First-principles data

With Boltzmann transport at a constant relaxation time (r²SCAN's bands fitted to HSE06's, with spin-orbit coupling), we obtain for Cu2HgSnTe4 in No. 121 (temperature: 300, bands: hse06) a Seebeck coefficient without doping at 300 K of -176 μV/K.
With r²SCAN+U, we obtain for Pt2TiO6 in No. 162 a density of 9.33 g/cm³ and an energy above competing phases of 93 meV/atom.
Calculations on Pd3S2 in No. 155 (spin-orbit: if heavy) with r2SCAN yield a phonon-limited resistivity at 300 K along the best direction in r2SCAN, with any correction for spin-orbit coupling of 31.87 μΩ cm, a ratio of the highest to the lowest resistivity by direction in r2SCAN, with any correction for spin-orbit coupling of 1.07, a phonon-limited resistivity at 77 K by Ziman's formula of 4.87 μΩ cm, a rise of the phonon-limited resistivity with temperature at 300 K in r2SCAN, with any correction for spin-orbit coupling of 0.372 % per K, a Drude lifetime of the electrons at 300 K in r2SCAN, with any correction for spin-orbit coupling of 14.1 fs and a plasma energy in r2SCAN, with any correction for spin-orbit coupling of 3.22 eV.
With r2SCAN, we obtain for LuBi in No. 187 a volume of 30.9 Å³ per atom.
Calculations on (C2H6)(CH4)(HCl)2(PBrF2) in No. 1 with r²SCAN+rVV10 yield a density of 1.59 g/cm³, an energy above competing phases of 44 meV/atom and a cohesive energy of 3.48 eV/atom.
Calculations on MoS2 in P63/mmc with HSE06+D3 yield a volume of 16.7 Å³ per atom. As measured, MoS2 (P63/mmc) has a volume of 17.86 Å³/atom (diffraction).
With HSE06, we obtain for Te3O8 in No. 5 a volume of 13.5 Å³ per atom.
Calculations on HgCd7S16 in No. 148 with r²SCAN+rVV10 yield a volume of 21.1 Å³ per atom.
Calculations on Tl2MnTeO6 in P-31c (temperature: 300) with r²SCAN+rVV10 yield a share of the heat-carrying phonons' scattering that is by four-phonon collisions at 300 K by the Boltzmann equation in r2SCAN of 7.4 % and a free path beyond which half of the heat is carried at 300 K by the Boltzmann equation in r2SCAN of 8.3 nm.
With r²SCAN+rVV10, we obtain for SrBi3 in Pm-3m a density of 9.38 g/cm³, an energy above competing phases of 35 meV/atom, a cohesive energy of 2.91 eV/atom and a states at Fermi level of 0.42 per eV per atom.
With r2SCAN, we obtain for LaOSe(100) surface in No. 64 a surface energy of 0.54 J/m².
Calculations on TmInN2 in No. 166 with r²SCAN+rVV10 yield a volume of 13.0 Å³ per atom.
Calculations on BaPb2Co3Ge3O12 in P63 with r²SCAN+U (remark: with spin-orbit coupling) yield an energy above competing phases of 34 meV/atom.
With r²SCAN+rVV10, we obtain for PtP2S6 in No. 5 a calculated band gap of 1.26 eV.
Calculations on Ta2WB2(301) surface in No. 127 with r2SCAN yield a surface energy of 3.75 J/m².
With PBEsol, with HSE06's band energies, we obtain for CuBS2 in No. 122 (carriers: both) a momentum relaxation time of holes of 200 fs, a size of the Seebeck coefficient with 10¹⁸ holes per cm³, by that model of 420 μV/K, an acoustic phonons' share of the holes' resistance, to the nearest 5% of 10 %, a holes' density-of-states mass on HSE06's bands of 0.76 mₑ and an ambipolar mobility of 582 cm²/(V s).
Calculations on Ag3InO6 in C2/m with HSE06 yield a calculated band gap of 1.90 eV.
With r²SCAN, Reuss's bound at 300 K, we obtain for CaZrO2 in No. 194 a Reuss bulk modulus at 300 K by r2SCAN of 164.7 GPa.
Calculations on cubic spinel ZnAl2S4 with HSE06 yield a calculated band gap of 3.43 eV. When it is measured, the band gap is 3.5 eV (single crystal, 300 K, optical absorption edge).
Calculations on Sc4Sb3Se(010) surface in No. 65 with r2SCAN yield a surface energy of 0.56 J/m².
Calculations on Na2MgSiS4 in No. 7 with HSE06 yield a calculated band gap of 4.40 eV.
Calculations on Al5RhTe3O18 in Cmm2 (temperature: 300) with Boltzmann equation in r²SCAN yield a ratio of the best direction's lattice thermal conductivity to the worst's at 300 K by the Boltzmann equation in r2SCAN of 1.18 and a mean width of the phonons, as a share of their frequency, at 300 K by the Boltzmann equation in r2SCAN of 0.65 %.
With r2SCAN, we obtain for the (10-11) surface of rhombohedral Ca3SiO5 in R3m a surface energy of 1.27 J/m².
Calculations on GaAlCl4 in No. 52 with HSE06 yield a calculated band gap of 5.36 eV.